First-principles data

## B2 TiRu [Pm-3m], -0.8% biaxial strain in the (110) plane
SevenNet-l3i5 (machine-learned potential) results
volume: 15 A^3/atom
measured: unstrained TiRu (Pm-3m): volume = 14.47 Å³/atom (diffraction)

## SSeZn2 [P3m1, no. 156], P3m1 configuration, 38% heteroatomic pairs
Stillinger-Weber (force field) results
total energy with respect to the P3m1 configuration with 25% unlike-atom pairs: 1.122 meV per atom

## BGaP2 [R3m, no. 160]
r²SCAN results
lowest q = 0 optical phonon frequency ν_opt (minus sign if imaginary): 135.8 cm^-1

## SeTeW, nanosheet
HSE06 results
remark: doubtful
EA: 3.1 eV

## MgO7Zn6 [Imm2, no. 44], +3% (001) biaxial strain, out-of-plane dimension fixed
PBE results
average nearest-neighbor distance: 2.038 angstrom
shortest center-to-vertex distance in the Mg coordination polyhedron: 2.023 angstrom
maximum first-shell Mg–neighbour separation r_max: 2.033 angstrom

## Al4B3P7 [Cm, no. 8], +1% (001) biaxial strain, out-of-plane dimension fixed
PBE results
remark: doubtful
hole conductivity effective mass (directional harmonic mean): 0.344 m_e

## wurtzite ClCu [P63mc, no. 186], uniaxially strained by -0.8% along [1-100]
r²SCAN+D3(BJ) results
hole conductivity effective mass (directional harmonic mean): 1.181 m_e
ΔE vs. the undeformed cell: 0.091 meV per atom
axial stress under uniaxial loading (tensile positive): -0.197 GPa
measured: unstrained ClCu (F-43m): hole mass = 2 m_e

## Si2GeO6 [C222], +0.8% uniaxial strain along [100]
PBEsol results
ΔE vs. the undeformed cell: 0.300 meV per atom
axial stress under uniaxial loading (tensile positive): 0.947 GPa

## antiperovskite Cr3GaN [Pm-3m, no. 221], ε = +3% along [111], all other strain components zero
TPSS results
electronic DOS in a window of about ±0.2 eV centered on the Fermi energy: 1.051 states/eV per atom

## CGePbSn [Pmm2, no. 25]
r²SCAN results
mass density: 7.268 g/cc
average nearest-neighbor distance: 2.381 angstrom
unit cell dimension a: 3.805 angstrom
length of lattice vector b: 4.149 angstrom
lattice parameter c: 5.942 angstrom
average nearest-neighbor distance at the 2-coordinate Pb site: 2.414 angstrom

## Ba2O6PbSn [C2/m, no. 12]
MACE-MPA-0 (machine-learned potential) results
arithmetic mean of the Voigt and Reuss shear moduli: 45.47 GPa
isotropic Young's modulus in the Voigt–Reuss–Hill (VRH) scheme: 120.8 GPa

## Co3Fe7NiPd3 [P4mm, no. 99]
PBE results
net magnetization: 1.9 μB/atom